Within PBE0@PBE, the (0 0 1) surface of scheelite lanthanum niobate (thickness t = 5.7 Å) is found to have a calculated smallest direct gap of 6.977 eV. Experiment gives bulk LaNbO4 (monoclinic fergusonite, C2/c) a band gap of 4.35 eV (powder, UV-vis diffuse reflectance). The (0 1 0) surface of NaLiSb$_2$Se$_4$ (space group Cm) (thickness t = 5.7 Å) was studied in GGA-PBEsol, where its calculated smallest direct gap equals 0.557 eV. A (11-20) film of GaAl2Sb3 (about 9 Å thick ({110} on the underlying cubic axes), with P for the outermost Sb) was studied in HSE06@PBE, where its calculated smallest direct gap equals 1.212 eV. In2Ga2SSe3 (space group Cm) was studied in PBE+D3(BJ), where its calculated smallest direct gap equals 0.575 eV. Within GGA-PBE, the (1 1 0) surface of Ba$_2$S$_3$ (space group I4$_1$md) (thickness t = 8.6 Å) is found to have a calculated smallest direct gap of 2.177 eV. The (0001) surface of potassium phosphide (space group P6$_3$/mmc) (thickness t = 5.1 Å) was studied in HSE06@PBE, where its calculated smallest direct gap equals 0.857 eV. The (11$\bar{2}$0) surface of Ga$_2$NAs (space group R3m) (thickness t = 7.2 Å) was studied in PBE+D3(BJ), where its calculated smallest direct gap equals 0.807 eV. Within GGA-PBEsol, the (0 0 1) surface of BaAg$_2$TiSe$_4$ (space group I222) (thickness t = 8.4 Å) is found to have a calculated smallest direct gap of 1.204 eV. chalcopyrite MgSnAs$_2$ (space group I$\bar{4}$2d) was studied in PBEsol+D3(BJ), where its calculated smallest direct gap equals 0.367 eV. The (0 0 1) surface of SC16 aluminum arsenide (thickness t = 10.4 Å) was studied in GGA-PBEsol, where its calculated smallest direct gap equals 1.375 eV. When bulk AlAs (zincblende, F-43m) is measured, the smallest direct gap is 3.14 eV (300 K, transmission). The (1 0 0) surface of Zn$_3$O$_2$S (space group Imm2) (thickness t = 7.0 Å) was studied in HSE06@PBE, where its calculated smallest direct gap equals 3.244 eV. The (11$\bar{2}$0) surface of Ga$_2$AlN$_3$ (space group P3m1) (thickness t = 9.5 Å) was studied in PBE0@PBE, where its calculated smallest direct gap equals 3.925 eV. As measured, Ga2AlN3 (alloy, P63mc) has a band gap of 4.09 eV (film, photoluminescence peak). Within GGA-PBE, the (11$\bar{2}$0) surface of MgZnO$_2$ (space group P3m1) (thickness t = 8.2 Å) is found to have a calculated smallest direct gap of 2.085 eV. In experiments on MgZnO2 (alloy, P63mc), the band gap is 4.5 eV (film). MoWTe$_4$ (space group C2/m) was studied in PBE0@PBE, where its calculated smallest direct gap equals 2.014 eV. A nanosheet of Ti$_4$N$_4$Cl$_3$Br (space group Fmm2) (number of layers: 2) was studied in PBE0, where its calculated smallest direct gap equals 2.132 eV. Within HSE06@PBE, arsenic trisulfide (space group P$\bar{1}$) is found to have a calculated smallest direct gap of 2.647 eV. When As2S3 (phase not stated) is measured, the smallest direct gap is 2.8 eV (single crystal, absorption). The (1 0 0) surface of Ag$_2$GeS$_3$ (space group Cmc2$_1$) (thickness t = 5.8 Å) was studied in GGA-PBEsol, where its calculated smallest direct gap equals 1.545 eV. Experiment gives bulk Ag2GeS3 (Cmc21) a smallest direct gap of 2.13 eV (powder, UV-vis diffuse reflectance). Within HSE06@PBE, the (11-20) surface of wurtzite ZnS (space group P63mc) (7.6 Å film) is found to have a calculated smallest direct gap of 3.932 eV. Measurements on bulk ZnS (2H, P63mc) find a band gap of 3.91 eV (2 K, gap at Gamma). The (11$\bar{2}$0) surface of InGaN$_2$ (space group P3m1) (thickness t = 6.7 Å) was studied in HSE06@PBE, where its calculated smallest direct gap equals 1.836 eV. As measured, In0.5Ga0.5N (alloy, wurtzite, P63mc) has a band gap of 1.75 eV (film, 295 K, optical absorption). Within GGA-PBE, the (11$\bar{2}$0) surface of MgCdSSe (space group P3m1) (thickness t = 8.4 Å) is found to have a calculated smallest direct gap of 2.130 eV. Within PBE0@PBE, BiSbSe$_2$Te (space group C2/m) is found to have a calculated smallest direct gap of 1.113 eV. When BiSbSe2Te (tetradymite solid solution, R-3m) is measured, the band gap is 0.3 eV (77 K, scanning tunneling spectroscopy). The (110) surface of zinc-blende GaP (space group F-43m) (5.8 Å film) was studied in PBE0@PBE, where its calculated smallest direct gap equals 2.290 eV. Experimentally, bulk GaP (F-43m) has a smallest direct gap of 2.76 eV (300 K). Within PBE+D3(BJ), the (11$\bar{2}$0) surface of Sn$_2$GeSi (space group R3m) (8.4 Å thick hydrogen-passivated film) is found to have a calculated smallest direct gap of 0.978 eV. Within GGA-PBEsol, the (10-10) surface of wurtzite CdS (space group P63mc) (10.7 Å film) is found to have a calculated smallest direct gap of 1.434 eV. As measured, bulk CdS (wurtzite, P63mc) has a band gap of 2.5 eV. Within HSE06 hybrid DFT, InSc$_2$N$_3$ (space group P3m1) is found to have a calculated smallest direct gap of 2.892 eV. Within HSE06@PBE, the (11-20) surface of CuPt-ordered In2PAs (space group R3m) (4.2 Å film) is found to have a calculated smallest direct gap of 2.332 eV. Within HSEsol, a sheet of TaReS4 (space group Pm) (3 layers) is found to have a calculated smallest direct gap of 1.900 eV. The (0 1 0) surface of monoclinic zirconia (thickness t = 10.4 Å) was studied in HSE06@PBE, where its calculated smallest direct gap equals 3.412 eV. Experimentally, bulk ZrO2 (monoclinic, P21/c) has a smallest direct gap of 5.3 eV (electron energy loss spectroscopy). Within HSE06@PBE, zirconium germanate (space group Cmmm) is found to have a calculated smallest direct gap of 3.239 eV. Within PBE0@PBE, a nanosheet of Pb$_3$SnI$_8$ (space group P2/m) (number of layers: 2) (remark: doubtful: the step to a band edge, which was taken from another method's bands, may not hold here) is found to have a calculated smallest direct gap of 3.553 eV. Within r²SCAN+rVV10, a nanosheet of WMoSe$_4$ (space group Pmmn) (number of layers: 2) is found to have a calculated smallest direct gap of 1.446 eV. Experiment gives bulk WMoSe4 (alloy, P63/mmc) a smallest direct gap of 1.6 eV (80 K, reflectance). Within HSEsol, the (11-20) surface of CsNaF2 (space group R-3m) (3.8 Å film) is found to have a calculated smallest direct gap of 6.314 eV.